Calculated properties

## ZrTi₃Si₄ [Pm, No. 6], ε_biax = -3% in the (001) plane, all other strains zero
DFT (PBE) results
density of states N(E) averaged over approximately E_F ± 0.2 eV: 0.307 states/eV per atom
ΔE vs. the undeformed cell: 34.12 meV per atom
average in-plane stress (tensile positive): -12.11 GPa

## AgMg₂GaSe₄ [Pmn2₁, No. 31], biaxial ε_∥ = +3.6%, (010) plane
r2SCAN meta-GGA results
maximum first-shell bond length around magnesium: 2.629 Å
strain component in the direction normal to (010): -3.709 %

## δ-GaSe [P6₃mc, No. 186], uniaxial strain ∥ [112̄0]: +0.5%
rev-vdW-DF2 results
direction-averaged hole mass m_h (harmonic mean): 0.184 m_0
ΔE vs. the undeformed cell: 0.131 meV per atom
applied uniaxial stress (σ > 0 for tension): 0.414 GPa
lab value: GaSe (P63mc): hole mass 2.16 m_e (film, 1 layer, in the basal plane, room-temperature ARPES)

## MoGeSi [I4mm, No. 107], uniaxial strain ∥ [001]: -1.5%
DFT (PBEsol) results
mean strain normal to the load axis: 0.290 %

## TeO₃ [R3̄c, No. 167], ε_biax = -4.5% in the (0001) plane, all other strains zero
HSE06@PBE results
calculated direct band gap: 3.150 eV

## CaZnO₂ [R3̄m, No. 166], R3̄m ordering, 25% unlike pairs
DFT-LDA results
calculated E_gap: 2.21 eV

## C15 CaNi₂ [Fd3̄m, No. 227], biaxial ε_∥ = -1.2%, (001) plane
DFT (PBE) results
density of states N(E) averaged over approximately E_F ± 0.2 eV: 0.918 states/eV per atom
ΔE vs. the undeformed cell: 2.223 meV per atom
average in-plane stress (tensile positive): -1.782 GPa

## CaF2-type CoSi₂, uniaxial strain ∥ [111]: +1%
DFT-LDA results
density of states N(E) averaged over approximately E_F ± 0.2 eV: 0.334 states/eV per atom
average band velocity magnitude at E_F: 7.646 10⁵ m/s
ΔE vs. the undeformed cell: 1.059 meV per atom
applied uniaxial stress (σ > 0 for tension): 2.622 GPa

## Ge₃Si [R3m, No. 160], biaxial ε_∥ = -3%, (101̄0) plane
GFN1-xTB (tight binding) results
remark: without LO-TO splitting
highest-frequency Γ mode without LO–TO splitting: 345 cm^-1

## Li₂SnO₂ [P3̄m1, No. 164]
DFT (PBEsol) results
cell volume per atom: 11.4 Å3/atom

## α-MgSO₄, uniaxial strain ∥ [010]: -2.25%
r2SCAN meta-GGA results
calculated direct band gap: 6.793 eV

## SnReSe₄ [P3m1, No. 156]
rev-vdW-DF2 results
net magnetic moment μ: 0.14 μ_B/atom

## Zr3Ge3N8 [R3]
PET-OMat-S (machine-learned potential) results
cell volume per atom: 13.3 Å3/atom

## BaSrNb₂O₆ [Fm3̄m, No. 225], biaxial ε_∥ = +1%, (001) plane
DFT-LDA results
theoretical density: 6.410 g/cc
mean NN distance: 2.179 Å
shortest bond length from Nb to its first coordination sphere: 1.996 Å
maximum first-shell bond length around niobium: 2.027 Å
strain component in the direction normal to (001): -0.530 %

## SrAl4 [I4/mmm]
PET-MAD-S 1.6 (machine-learned potential) results
wavenumber of the lowest-lying optical phonon at the Brillouin zone centre (negative if imaginary): 93.89 cm^-1

## YRu₃Si₂ [P6/mmm, No. 191], biaxial ε_∥ = -1.5%, (101̄0) plane
DFT (PBEsol) results
ΔE vs. the undeformed cell: 7.556 meV per atom
average in-plane stress (tensile positive): -5.246 GPa